Calculated properties

* AgTaO3 (space group C2/m), -0.8% biaxial strain in the (010) plane: PET-OMAD-S (machine-learned potential) V/N 14 A^3/atom; vs measured: unstrained AgTaO3 (R3c): volume 12.10 Å³/atom (diffraction)
* MgHg₂Zn₂Se₅ (space group I4̄m2): PBEsol enthalpy of formation -0.6 eV atom⁻¹
* SrGeP₂ (space group I4̄2d): SevenNet-0+D3(BJ) (machine-learned potential) (remark: doubtful: it relaxed to a cell whose proportions differ from the given one's by over 8%) elastic stiffness c11 116.2 GPa, elastic stiffness c12 71.70 GPa, elastic stiffness c13 38.67 GPa, elastic stiffness c33 38.46 GPa, elastic stiffness c44 8.80 GPa
* Sr2SiGeN4 (space group I-4): r2SCAN mean clamped-ion dielectric constant 4.982, polarization-averaged long-wavelength refractive index 2.232, extraordinary minus ordinary refractive index -0.087
* Sn₂Sb₂STe₄ (space group P3̄m1): LDA elastic stiffness c44 40.91 GPa, Poisson's ratio (Hill) 0.238
* Ca₂AuMg (space group P4/mmm), same cell size and shape as Ca₂AuAg: PBEsol (ρλ)_ab 11.77 10⁻¹⁶ Ω m², ρλ along the c-axis 10.17 10⁻¹⁶ Ω m²
* AgSbTe2 (space group R-3m): PET-OMAD-S (machine-learned potential) V/N 27 A^3/atom; vs measured: AgSbTe2 (P4/mmm): volume 27.91 Å³/atom (293 K, diffraction)
* LaY3Co4 (space group Imm2): r2SCAN net spin moment 0.3 Bohr magnetons per atom
* Pb₃HgS₄ (space group P4/mmm): r2SCAN density of states N(E) averaged over approximately E_F ± 0.2 eV 0.056 states/eV per atom
* Ba₄Au (space group Pm3̄m): PBEsol V/N 53 A^3/atom
* Zn2AlPN4 (space group I-4): PBEsol enthalpy of formation -0.8 eV atom⁻¹
* Hf₄CN₃ (space group P3̄m1): r²SCAN+SOC enthalpy of formation -1.6 eV atom⁻¹
* Mo₃Ir (space group Pm3̄n): BEEF-vdW density of states N(E) averaged over approximately E_F ± 0.2 eV 1.269 states/eV per atom
* Cs₂TlVSe₄ (space group I4̄2m), ε_[110] = -2.25%, uniaxial: LDA V/N 32 A^3/atom
* Pd₃In (space group R3̄m): optPBE-vdW density of states N(E) averaged over approximately E_F ± 0.4 eV 0.813 states/eV per atom
* CsRbK₂Au₂Sb₂ (space group Pm), (001) biaxial strain, ε = -1%: PBE0 calculated minimum direct band gap 2.258 eV
* Fe6Ga3AlV2 (space group Immm): MACE-MPA-0 (machine-learned potential) enthalpy of formation -0.2 eV atom⁻¹
* Ba2GaVO6 (space group Fm-3m): r2SCAN V/N 12 A^3/atom
* Rb4AuCl3 (space group Cmmm): PBEsol bulk modulus 15 GPa
* InAl₂P₂Sb (space group Cm): HSE06 V/N 25 A^3/atom
* Lu₂Si₂O₇ (space group P2₁/c): SevenNet-0 (machine-learned potential) enthalpy of formation -3.3 eV atom⁻¹
* 8H-SiC (space group P63mc), at 5 GPa: HSE06 calculated electronic band gap 2.7 eV; vs measured: SiC (8H, P63mc) at ambient pressure: band gap 2.86 eV (indirect, exciton gap)
* CrB-type ZrSi: r2SCAN (remark: without LO-TO splitting) highest Γ-point phonon frequency 400 1/cm
* ZrTiMo₂Si₂ (space group P4mm): r2SCAN density 6.567 g/cm3, average nearest-neighbor distance 2.650 angstrom, lattice parameter a 3.705 angstrom, length of lattice vector c 7.130 angstrom, mean Mo-site bond distance (CN = 8) 2.635 angstrom